The (10-10) surface of Mg5Bi (space group P-62m) (14.4 Å film) was studied in r²SCAN, where its density of states within about 0.2 eV of the Fermi energy equals 0.494 states/eV per atom.
Sc₃HfC₂S₂ (space group No. 156) was studied in PET-OMat-S (machine-learned potential), where its lowest ω_opt(Γ) (< 0 if imaginary) equals 91.03 1/cm.
Within r2SCAN+SOC, the (100) surface of Pt5Cu4 (space group I4/mmm) (16.1 Å film) (remark: doubtful: it includes the strain energy of another functional's geometry) is found to have a surface energy per unit area of 1.8 J/m^2.
Within r²SCAN, Cu₃AgO₄ (space group No. 69) is found to have an average nearest-neighbor distance around Cu (CN = 4) of 1.911 Å.
Within HSEsol, CaAu₂Al (space group No. 166) is found to have a density of states within about 0.2 eV of the Fermi energy of 0.376 states/eV per atom and an average band velocity magnitude at EF of 9.400 10⁵ m/s.
Within GGA-PBEsol, a neutral Kr interstitial in BaMg2MnSe4 (space group Cmcm) (32-atom cell, from the pure elements) is found to have a defect formation energy of 2.7 eV.
EuHg (space group Pm-3m) was studied in PET-OMat-S (machine-learned potential), where its volume per atom equals 30 Å³ per atom. In the lab, it shows a volume of 29.21 Å³/atom (diffraction).
Sr₃Ca₂Al₅Sn (space group No. 187) was studied in GGA-PBEsol, where its density of states within about 0.4 eV of the Fermi energy equals 0.420 states/eV per atom.